Formula & Symmetry & Case & Functional & Remark & Result & lab value \\
\hline
Nb2CN & P-3m1 & - & GGA-PBEsol & - & lattice constant a 3.013 Å; lattice parameter c 5.429 Å & - \\
Al4TeSeS2 & P3m1 & Hg substituting for Al (site 1 of 4), 1 in 16 & PBE+D3(BJ) & - & lattice constant a 3.737 Å; lattice parameter c 15.98 Å; mean dopant–neighbour distance over the 4 closest atoms 2.647 Å; lattice volume change on a per-atom basis -0.659 % & - \\
boron arsenide & P6$_{3}$/mmc, hexagonal & 2D sheet, thickness 1 layer & HSE & - & computed energy gap 1.18 eV & bulk BAs (zincblende, F-43m): band gap = 1.83 eV (single crystal, UV-Vis transmission) \\
WGeSi & I4mm, tetragonal & (100) surface plane, film 4.9 angstroms in thickness & GGA-PBEsol & - & density of states within about 0.2 eV of the Fermi energy 0.466 states/eV per atom & - \\
Hg$_{2}$P$_{3}$Cl & C2/c, monoclinic & (001) surface plane, film 15.0 angstroms in thickness & PET-OMat-S+D3(BJ) (machine-learned potential) & - & E$_{surf}$ 0.74 J/m^2 & - \\
ordered In$_{0.25}$Ga$_{0.75}$S & P3m1, trigonal & point defect I$_\text{S}$ (site 3 of 4), 1 of 16 replaced & vdW-DF-cx & doubtful: the moment doesn't fit the electron count, so bands are partly filled on this k-mesh & total magnetization of the cell 0.778 Bohr magnetons; largest atomic spin magnetic moment 0.116 Bohr magnetons & - \\
η2-AlCu & - & (100) surface plane, film 6.0 angstroms in thickness & r²SCAN & doubtful: it includes the strain energy of another functional's geometry & E$_{surf}$ 1.53 J/m^2 & - \\
Zn2SSe & R3m & Mg substituting for Zn (next to 3 S and 1 Se), 1 in 14 & PBE0@PBE & - & computed maximum gap around the Fermi energy 3.414 eV; computed energy of the lowest unoccupied state relative to the highest occupied state 3.414 eV & - \\
Ga3PAs2 & P3m1 & neutral As vacancy (site 2 of 2), under +0.5% of biaxial strain in the (0001) plane ({111} on the underlying cubic axes), 24-atom cell & GGA-PBEsol & doubtful & total magnetization of the cell 0.325 Bohr magnetons; largest atomic spin magnetic moment 0.046 Bohr magnetons & - \\
tantalum disilicide & I4/mmm, tetragonal & (001) surface plane, film 4.1 angstroms in thickness & GGA-PBEsol & - & E$_{surf}$ 2.26 J/m^2 & - \\
chromium antimonide & - & (10-10)-oriented film, film thickness ~10 Å & GGA-PBEsol & - & density of states within about 0.2 eV of the Fermi energy 0.410 states/eV per atom; spin polarization ratio near the Fermi energy 59.24 %; largest atomic spin magnetic moment 3.732 Bohr magnetons & - \\
A15 Mo$_{3}$Ge & - & - & SCAN & - & density of states within about 0.4 eV of the Fermi energy 0.480 states/eV per atom & - \\